compound	space group	case	method	remark	result	experiment
NaFeAs	P4/nmm	-	r2SCAN+rVV10	-	average DOS within approximately ±0.4 eV of the Fermi level 0.523 states/eV per atom	-
epsilon-GaTe	P-6m2	nanosheet, 3 layers	HSE06@PBE	-	calculated Eg 1.05 eV	GaTe (C2/m): band gap = 1.67 eV (nanostructure, 4 layers, room-temperature photoluminescence peak)
Al7InGa2P10	Pm	-	DFT (PBE)	-	mean separation ⟨d⟩ between indium and its 4 closest neighbors 2.524 Å; mean separation ⟨d⟩ between aluminum and its 4 closest neighbors 2.389 Å	-
SiGe	I-4m2	-	PBE0@PBE	-	calculated direct gap Eg,dir 1.694 eV	-
SnC	P63mc	neutral Sn vacancy defect (Vac_Sn) (site 2 of 2), 32-atom cell, Sn-rich	PBE+D3(BJ)	doubtful: the cell isn't fully relaxed	energy of formation 6.24 eV	-
Co3NiSi8	Pm-3m	Cu substituting for Ni, 1 in 4	PW91	doubtful: it includes the strain energy of another functional's geometry	ΔE_sub 1.32 eV	-
Cs2AgBiI4Br2	I4/mmm	-	DFT (PBE)	-	CBM effective mass 0.23 m₀	-
PtNi2CuAl6	P3m1	Si dopant on an Al site (Si_Al) (next to 6 Ni), 1 in 18	r2SCAN+rVV10	-	average DOS within approximately ±0.4 eV of the Fermi level 0.196 states/eV per atom	-
LiBeAs	P4/nmm	-	SCAN	doubtful: it includes the strain energy of another functional's geometry	heat of formation -0.58 eV/atom	-
BN	Cmc21	Si dopant on a N site (Si_N), under +1% of biaxial strain in the (11-20) plane, 1 in 16	DFT (PBEsol)	-	ΔE_sub 11.14 eV	-
Mo5B2Si	Fmmm	Ga dopant on a Si site (Ga_Si), 1 in 4	DFT-LDA	-	average DOS within approximately ±0.4 eV of the Fermi level 0.603 states/eV per atom	-
IrCoSi4 (11-20) surface	R-3m	5.8 Å film	DFT (PBE)	-	average DOS within approximately ±0.2 eV of the Fermi level 0.529 states/eV per atom	-
As2Se3	-	neutral Se-on-As antisite (6-fold site) in a sheet, 30-atom cell, As-rich	r2SCAN meta-GGA	doubtful: it includes the strain energy of another functional's geometry	energy of formation 1.49 eV	-
Cr2ICl2Br3	-	nanosheet	HSE06 hybrid DFT	-	magnetic moment per atom 0.75 μ_B/atom	-
Cu2ZrP2	P-3m1	(0001) surface, 12.2 Å film	RPBE	-	vacuum work function 4.39 eV	-
ThReB4 (010) surface	Cmmm	14.3 Å film	PET-MAD-S 1.6 (machine-learned potential)	-	specific surface energy 2.45 J/m^2	-
Ti3CN2	P-3m1	Se substituting for N, 1 in 8	r2SCAN meta-GGA	doubtful: it includes the strain energy of another functional's geometry	ΔE_sub 4.74 eV	-
Ge2CrMoTe6	-	sheet	DFT (PBE)	-	magnetic moment per atom 0.60 μ_B/atom	-
ZrTiSi2	Pmn21	(010) surface, 20.1 Å film	DFT (PBEsol)	-	specific surface energy 2.69 J/m^2	-
Ga2TeSe	P3m1	nanosheet, 2 layers	r2SCAN meta-GGA	-	calculated Eg 1.42 eV	GaTe0.5Se0.5 (alloy, monoclinic, C2/m): band gap = 1.8 eV (nanostructure, photoluminescence)
hexagonal close-packed Ir (0001) surface	-	20.0 Å film	RPBE	doubtful: it includes the strain energy of another functional's geometry	specific surface energy 1.93 J/m^2	-
PbCd4Se5 (100) surface	Imm2	6.6 Å film	optB88-vdW	-	ionization potential (IP) 5.32 eV	-
Ti2PbBiO6	R3	-	DFT (PBE)	-	average DOS within approximately ±0.2 eV of the Fermi level 0.319 states/eV per atom	-
HfZrO4	Pc	(010) surface, 15.9 Å film	DFT (PBE)	-	specific surface energy 1.18 J/m^2	-